Crystal; Symmetry; expt.; Method; Result
hexagonal LaFe₂O₃N; P6₃22; -; DFT-PBE; "largest atomic moment 2.64 μB; magnetisation 0.00 T; lead of parallel spins over the best other order -554 meV per magnetic atom"
K2MnI6; P21/c; -; DFT-PBE; "largest atomic moment 3.23 μB; magnetisation 0.00 T; lead of parallel spins over the best other order 0.0 meV per magnetic atom"
orthorhombic manganese sesquioxide; Fdd2; Mn2O3 (Pbca): ordered moment = 3.1 μB (for Mn, 2 K, neutron powder diffraction); r2SCAN+U+rVV10; "largest atomic moment 3.36 μB; magnetisation 1.87 T; lead of parallel spins over the best other order 11.1 meV per magnetic atom"
orthorhombic Mg₆CoNi₂; C222; -; DFT-PBE; "largest atomic moment 1.19 μB; magnetisation 0.00 T; size of the spin polarisation at Fermi level 0.0 %; lead of parallel spins over the best other order -1 meV per magnetic atom"